1. RbAlO2(010) surface (Pna21, No. 33), d_slab = 11.9 Å: SevenNet-0 (machine-learned potential) surface energy 1.06 J/m2
2. TaGeSi (P3212, No. 153), Sn_Ta defect, substitution level 1/9: PBE lattice constant a 4.930 Å, lattice constant c 6.831 Å, mean distance from the doped site to its 10 nearest neighbours 2.898 Å, change in volume per atom 3.124 %
3. Cu2ScGaO4 (P-3m1), Zn substituting for Ga, 1 in 4: PET-OMat-S (machine-learned potential) substitution energy 1.24 eV
4. CsRbSnCl6 (F-43m, No. 216): PBE formation energy -1.54 eV/atom
5. MoReS2Te2 (Imm2, No. 44), N_S defect (next to 2 Mo and 1 Re), substitution level 1/8: r²SCAN lattice constant a 7.053 Å, lattice constant b 7.357 Å, lattice constant c 10.19 Å, mean distance from the doped site to its 3 nearest neighbours 1.989 Å, change in volume per atom -0.703 %
6. Al3As2Sb (Imm2, No. 44), V_Sb[0] defect, supercell size: 30 atoms: PBEsol mean outward shift of the defect site's first shell of neighbours -0.286 Å, largest shift of a host atom 0.671 Å
7. β-Si3N4(0001) surface (P63/m, No. 176), d_slab = 5.8 Å: RPBE+D3 (remark: doubtful: it includes the strain energy of another functional's geometry) surface energy 2.82 J/m2; vs experiment: Si3N4 (phase not stated): mean surface energy = 1.8 J/m² (powder, clean, not oxidised)
8. In2BiF (P4/nmm), Se substituting for Bi, 25% Se: r²SCAN+D4 (remark: doubtful) density of states within about 0.4 eV of the Fermi level 0.242 states/eV per atom
9. sinoite (Si2N2O), (010)-oriented surface, d_slab = 5.5 Å: PBE mean distance to the nearest neighbour 1.641 Å, distance between the film's outermost nuclei 4.249 Å, shortest distance between two atoms 1.616 Å
10. Hg2PI (R3m), sheet, 3 layers: PBE+D3(BJ) density of states within about 0.2 eV of the Fermi level 0.071 states/eV per atom
11. KLiHfN2 (Pmm2, No. 25), V_Hf[0] defect, relative to the pure elements, supercell of 30 atoms: PET-OMat-S (machine-learned potential) formation energy 10.18 eV
12. Hf8B3NO4 (R-3m): PBEsol density 13.01 g/cm³, mean distance to the nearest neighbour 2.283 Å, lattice constant a 6.536 Å, lattice constant c 15.93 Å, mean distance from B to its 6 nearest neighbours 2.275 Å, mean distance from N to its 6 nearest neighbours 2.258 Å
13. zinc-blende GaP (F-43m), (110) surface, 9.7 Å film: WC calculated smallest direct gap 1.642 eV; vs experiment: bulk GaP (F-43m): smallest direct gap = 2.74 eV
14. zinc-blende SiC(110) surface, hydrogen-terminated film, 12.3 Å thick: HSE06+D3(BJ) calculated smallest direct gap 2.756 eV; vs experiment: bulk SiC (3C, F-43m): smallest direct gap = 5.8 eV (X5v-X1c critical point transition, assigned with band calculation, reflectivity)
15. CaBeZnGe2 (P4/nmm), (100) surface, 8.1 Å film: LDA density of states within about 0.2 eV of the Fermi level 0.260 states/eV per atom
16. zinc-blende AlP (F-43m, No. 216): PBE volume 20.9 Å³/atom
17. SnGeSeTe (R3m, No. 160): PET-OMAD-S (machine-learned potential) bulk modulus 40 GPa
18. ScInGa2N4 (Pm, No. 6): PBEsol density 5.675 g/cm³, mean distance to the nearest neighbour 1.986 Å, lattice constant a 5.299 Å, lattice constant b 3.333 Å, lattice constant c 5.886 Å, β of the conventional cell 90.14 °
19. Sb2Se3 (Pnma, No. 62), nanosheet, 2 layers thick: PBEsol+D3(BJ) ionization energy 5.07 eV; vs experiment: Sb2Se3 (orthorhombic, Pbnm setting, Pnma): ionisation energy = 5.13 eV ((100) face, XPS valence band edge and secondary electron cut-off)
20. HgMgZn4S4Se2 (Cm, No. 8): PET-OMAD-S (machine-learned potential) bulk modulus 64 GPa
21. Al2NP(11-20) surface (P3m1, No. 156), d_slab = 10.5 Å: revPBE+D3(BJ) (remark: doubtful: it includes the strain energy of another functional's geometry) surface energy 0.73 J/m2
22. Sn2Ge2Te3Se (Cm, No. 8): PBE energy of mixing from SnGeTe2 and SnGeSe2 in the Pm structure 4.364 meV/atom, highest zone-centre vibration of the computed cell 168.7 cm⁻¹
23. kotulskite (PdTe) (P63/mmc, No. 194): PBEsol lattice constant a 4.158 Å, lattice constant c 5.614 Å, density 9.246 g/cm³, mean distance to the nearest neighbour 2.781 Å, mean distance from Te to its 6 nearest neighbours 2.781 Å; vs experiment: a = 4.14 Å (NiAs type), density = 9.18 g/cm³ (kotulskite, nickeline type)
24. ordered Rb0.5K0.5Ba3 (P-6m2, No. 187), Rb_Ba[0] defect (site 1 of 2), relative to the pure elements, supercell of 24 atoms: r²SCAN formation energy 0.19 eV